B19 WIr by PET-OMat-S (machine-learned potential) -> V/N 15.2 Å3/atom [expt.: volume 14.78 Å³/atom (diffraction)]
Li2TiMoO6 [R-3] by SevenNet-l3i5 (machine-learned potential) -> V/N 10.3 Å3/atom
Al4Se3S [P3m1] by PBE+D3(BJ) -> V/N 23.8 Å3/atom
RbNiF3 [Pm-3m] by LAK -> V/N 13.6 Å3/atom [expt.: RbNiF3 (P63/mmc): volume 14.09 Å³/atom (diffraction)]
Cu2NiAg [F-43m] by WC -> V/N 12.6 Å3/atom
Sc2InGaN4 [P3m1], P3m1 order with 10% unlike pairs by PBE -> V/N 14.3 Å3/atom
LiAsO2 [P3m1] by LDA -> V/N 12.7 Å3/atom
LuScO3 [P3m1] by PBEsol -> V/N 11.5 Å3/atom
In2TeSe [R3m], at 8 GPa by PET-OMat-S+D3(BJ) (machine-learned potential) -> V/N 26.8 Å3/atom
WMn2Al [Fm-3m] by PBEsol -> V/N 12.4 Å3/atom
MgZn5O6 [R3], +2% biaxial strain in the (0001) plane by rigid-ion Morse (force field) -> V/N 11.8 Å3/atom
NaScHf2O6 [Amm2] by r²SCAN -> V/N 13.5 Å3/atom
PdNi3 [Cmmm] by PBE -> V/N 12.1 Å3/atom
VW2MoS8 [P-6m2] by PBE+D3(BJ) -> V/N 17.1 Å3/atom
La2AlInGeSi [Imm2], -1.5% uniaxial strain along [100] by PBEsol -> V/N 23.6 Å3/atom
SnGe3Te4 [C2/m] by r²SCAN -> V/N 28.0 Å3/atom
Nb2RuIrO8 [Cmmm], +3% uniaxial strain along [010] by SevenNet-0 (machine-learned potential) -> V/N 11.8 Å3/atom
La2BiAl3O9 [Cmmm] by PBE -> V/N 11.0 Å3/atom
Sn2S3Se [P3m1] by SevenNet-l3i5+D3(BJ) (machine-learned potential) -> V/N 23.9 Å3/atom
CaCdZn10 [P6/mmm], +1.2% uniaxial strain along [11-20] by r²SCAN -> V/N 16.7 Å3/atom
Te [Pm-3m] by LDA -> V/N 31.0 Å3/atom [expt.: Te (P3121): volume 33.99 Å³/atom (diffraction)]
CaHfNi4Si4 [C2/m], +2% uniaxial strain along [100] by PBEsol -> V/N 14.0 Å3/atom
Mg2SiO4 [I4/mmm], at 2.5 GPa by rigid-ion Morse (force field) -> V/N 9.4 Å3/atom [expt.: Mg2SiO4 (Pnma) at ambient pressure: volume 10.37 Å³/atom (295 K, diffraction)]
HfZr3O8 [P-4m2] by r²SCAN -> V/N 11.2 Å3/atom
ZrHf2TiSi4 [Pmm2] by PET-OMAD-S (machine-learned potential) -> V/N 16.6 Å3/atom
NaLaTa2O6 [P4/mmm], -1% biaxial strain in the (110) plane by PET-OMAD-S (machine-learned potential) -> V/N 12.6 Å3/atom
Cd2HgTe3 [I-4m2] by r²SCAN -> V/N 35.4 Å3/atom
CuInSn [Cm] by LDA -> V/N 20.2 Å3/atom
GaAl5As6 [Pmm2] by r²SCAN -> V/N 22.9 Å3/atom
LiInO2 [I41/amd], -1% uniaxial strain along [001] by PBE -> V/N 11.5 Å3/atom
Ge5Si [P-3m1], -1% biaxial strain in the (0001) plane by PET-OMAD-S (machine-learned potential) -> V/N 21.9 Å3/atom
In2Al2SbPAs2 [P1], P1 order with 56% unlike pairs by r²SCAN -> V/N 26.3 Å3/atom